Calculated properties

PBE gives YSc2In2N5 (R-3m) (-0.5% biaxial strain in the (0001) plane) a volume per atom of 13 Å³/atom.
PBEsol predicts that MnAu2 (I4/mmm) has a volume per atom of 16 Å³/atom.
PBEsol predicts that ScAlN2 (Fd-3m) has a volume per atom of 10 Å³/atom.
PBE+SOC gives KBiTi2O6 (Fm-3m) (at 4 GPa) a volume per atom of 12 Å³/atom.
SevenNet-l3i5 (machine-learned potential) predicts that rhombohedral Hf2Ta3C5 (R-3m, #166) ((0001) plane strained biaxially by +2%) has a volume per atom of 12 Å³/atom.
MACE-MPA-0 (machine-learned potential) gives B2 MnZn a volume per atom of 14 Å³/atom. As measured, MnZn (Pm-3m) has a volume of 14.47 Å³/atom (diffraction).
PBEsol gives PbTiO2Se (P4/mmm) a volume per atom of 16 Å³/atom.
PBE gives Hg5SSe3Te (Imm2) a volume per atom of 31 Å³/atom.
MACE-MPA-0 (machine-learned potential) predicts that trigonal LaYSc2O6 (P-3m1, #164) ((0001) plane strained biaxially by -0.5%) has a volume per atom of 14 Å³/atom.
LDA predicts that rhombohedral PbHfCSn (R3m, #160) has a volume per atom of 22 Å³/atom.
PBE+D3(BJ) predicts that hexagonal Sn3MoS8 (P-6m2, #187) has a volume per atom of 21 Å³/atom.
GFN1-xTB (tight binding) predicts that tetragonal ordered Ge0.5Si2.5N4 (I-4, #82) ((001) plane strained biaxially by -0.8%) has a volume per atom of 11 Å³/atom.